At the DFT (r2SCAN) level, UMn2 (Fd-3m) shows an E_f of 0.05 eV per atom.

At the DFT (r2SCAN) level, the niobium platinum silicide NbPtSi (Pnma) shows an E_f of -0.86 eV per atom.

At the DFT (r2SCAN) level, zeta-Sn₃Cu₁₀ (P6₃/m) shows an E_f of 0.03 eV per atom.

At the DFT (r2SCAN) level, intermetallic La₂CePt₃Sn₃ (Amm2) shows an E_f of -1.14 eV per atom.

According to DFT (r2SCAN), intermetallic Ti₂Ga (Cmcm) has an E_f of -0.40 eV per atom. In the lab, Ti2Ga (P63/mmc) shows a formation enthalpy of -117 kJ/mol (powder, 298 K, direct synthesis calorimetry).

At the r2SCAN+rVV10 level, the thallium scandium chromium selenide Tl₃Sc₂CrSe₆ (C2/m) shows an E_f of -1.19 eV per atom.

At the DFT (r2SCAN) level, Ca3Pd7Bi4 (C2/m) shows an E_f of -0.60 eV per atom.

According to r2SCAN+rVV10, ordered RbNa₀.₅Li₀.₅O (Ibam) has an E_f of -1.38 eV per atom.